First-principles data

With PBEsol, we obtain for NbV₄ [No. 166] (external pressure of 12 GPa) (remark: without LO-TO splitting) a highest zone-center phonon of 260 cm-1.
With PBEsol, we obtain for AlGaNbTi [No. 47] ((100) plane strained biaxially by -1%) (remark: without LO-TO splitting) a highest zone-center phonon of 333 cm-1.
With r2SCAN, we obtain for AsMg₂O₆Sb [No. 148] (remark: without LO-TO splitting) a highest zone-center phonon of 644 cm-1.
With rVV10, we obtain for ordered PtS₁.₅Se₀.₅ [No. 6] (using the Sn₂S₃Se cell parameters) (remark: without LO-TO splitting) a highest zone-center phonon of 293 cm-1.
With PBEsol, we obtain for Au₂BaBi₂Ca [No. 164] (using the BaCaAu₂Sb₂ cell parameters) (remark: without LO-TO splitting) a highest zone-center phonon of 191 cm-1.
Calculations on Ti2Pt2GeC [R3m] with r2SCAN (remark: without LO-TO splitting) yield a highest zone-center phonon of 348 cm-1.
With PET-OMat-S (machine-learned potential), we obtain for CdPb₃S₅Sn [No. 160] (remark: without LO-TO splitting) a highest zone-center phonon of 240 cm-1.
Calculations on ordered GaSe₀.₇₅S₀.₂₅ [No. 186] (+2.4% (0001) biaxial strain, out-of-plane dimension fixed) with HSE06+D3(BJ) (remark: without LO-TO splitting) yield a highest zone-center phonon of 328 cm-1. Experiment gives unstrained GaSe0.75S0.25 (alloy, P-6m2) a highest zone-centre phonon of 324.9 cm⁻¹ (300 K, Raman scattering).